Q: What does PET-OMat-S (machine-learned potential) give for CdGaSe2Br in P2/m (remark: without LO-TO splitting)?
A: The highest phonon wavenumber at q = 0 (without LO–TO splitting) is 232 1/cm.

In experiments on Si0.5Ge0.5 (diamond-type random alloy, Fd-3m), the highest zone-centre phonon is 490 cm⁻¹ (film, 300 K, Raman scattering).
Task: estimate the LDA result for SiGe in R-3m (remark: without LO-TO splitting).
Answer: highest phonon wavenumber at q = 0 (without LO–TO splitting) 471 1/cm

Q: What does GGA-PBEsol give for SnSiO4 in F-43m?
A: The bulk elastic modulus is 109 GPa.

Q: What does PBE+U give for NaCrGa4O8 in Pmna?
A: The unit cell dimension a is 6.044 Å, the b is 5.968 Å and the unit cell dimension c is 8.380 Å.

Task: estimate the GGA-PBEsol result for LiTiPd2 in Fm-3m.
Answer: heat of formation -0.5 eV per atom

Task: estimate the GFN1-xTB (tight binding) result for titanium mononitride (under biaxial strain of +2.25% in the (001) plane, other dimensions fixed).
Answer: minimum optical phonon frequency ω_min at the Γ point (imaginary modes negative) 235.4 1/cm

Q: What does GGA-PBE give for HfSn3O8 in P2/m (ε_biax = +1.2% in the (001) plane)?
A: The effective mass of electrons is 0.21 m_e.

Task: estimate the GGA-PBE result for LaGa2N3 in P-3m1.
Answer: atomic volume 13 A^3/atom

Q: What does PET-OMat-S (machine-learned potential) give for Ga2ScInO6 in R3 (ε_biax = -3% in the (0001) plane)?
A: The strain energy per atom is 24.13 meV/atom and the mean in-plane normal stress in the tension-positive convention is -11.66 GPa.

Task: estimate the LDA result for PbZnO2 in P4/nmm (ε_biax = +3% in the (001) plane).
Answer: computed direct gap Eg,dir 0.693 eV

Q: What does CHGNet 0.3.0 (machine-learned potential) give for InGaTe2 in I4/mcm (+3.6% biaxial strain in the (001) plane, other dimensions held)?
A: The minimum optical phonon frequency ω_min at the Γ point (imaginary modes negative) is -44.53 1/cm.

Task: estimate the GGA-PBEsol result for K5AgSe3 in P-62m (remark: without LO-TO splitting).
Answer: highest phonon wavenumber at q = 0 (without LO–TO splitting) 173 1/cm

Q: What does GGA-PBEsol give for Sc2InAl2N5 in Immm (+1.5% uniaxial strain along [100])?
A: The harmonic average of the effective mass of holes over crystal directions is 0.577 m_e, the strain energy per atom is 2.809 meV/atom and the applied uniaxial stress (σ > 0 for tension) is 5.825 GPa.

Task: estimate the GGA-PBEsol result for Sn2Pb3Si3 in R3m (ε_biax = -1% in the (0001) plane).
Answer: density of electronic states g(E) within roughly 0.2 eV on either side of the Fermi level 0.126 states/eV per atom, strain energy per atom 1.792 meV/atom and mean in-plane normal stress in the tension-positive convention -0.924 GPa

Task: estimate the PET-MAD-S 1.6+D3(BJ) (machine-learned potential) result for Ga5P3Sb2 in R3m.
Answer: polycrystalline shear modulus in the Voigt-Reuss-Hill approximation 39.78 GPa, isotropic Young's modulus in the Voigt–Reuss–Hill (VRH) scheme 99.50 GPa, c11 122.5 GPa, c12 37.99 GPa, c13 33.77 GPa and c33 143.5 GPa

Task: estimate the r2SCAN+rVV10 result for B2NP in P-6m2.
Answer: atomic volume 13 A^3/atom

Task: estimate the optB88-vdW result for Y3C2Br in P-3m1.
Answer: computed Eg 0.3 eV

Q: What does rev-vdW-DF2 give for MnPS3 in C2/m (-0.75% uniaxial strain along [010])?
A: The effective mass of electrons is 1.87 m_e.

Q: What does GGA-PBEsol give for TaNb2MoCo8 in R3m (ε_biax = -1% in the (0001) plane)?
A: The atomic volume is 12 A^3/atom.

As measured, InN (F-43m) has a highest zone-centre phonon of 457 cm⁻¹ (film, Raman scattering).
Q: What does LDA give for InN in F-43m (-4.5% biaxial strain in the (001) plane) (remark: without LO-TO splitting)?
A: The highest phonon wavenumber at q = 0 (without LO–TO splitting) is 526 1/cm.

Q: What does r²SCAN give for BaCaPb2O6 in P4/mmm (remark: doubtful: it includes the strain energy of another functional's geometry)?
A: The heat of formation is -1.8 eV per atom.

Q: What does GGA-PBE give for La2YAl3O9 in P4/mmm (ε_biax = +1.5% in the (001) plane)?
A: The effective mass of electrons is 0.56 m_e.

Task: estimate the MACE-MPA-0 (machine-learned potential) result for Ti2PtNiSn2 in R3m.
Answer: polycrystalline shear modulus in the Voigt-Reuss-Hill approximation 53.31 GPa, isotropic Young's modulus in the Voigt–Reuss–Hill (VRH) scheme 140.7 GPa, c11 203.1 GPa, c12 97.15 GPa, c13 92.49 GPa and c33 201.1 GPa

Q: What does revPBE give for Y5Si3C in P63/mcm (remark: doubtful: the average over energy may be far from the value at the Fermi level itself, and can even change the other way)?
A: The density of electronic states g(E) within roughly 0.4 eV on either side of the Fermi level is 0.566 states/eV per atom.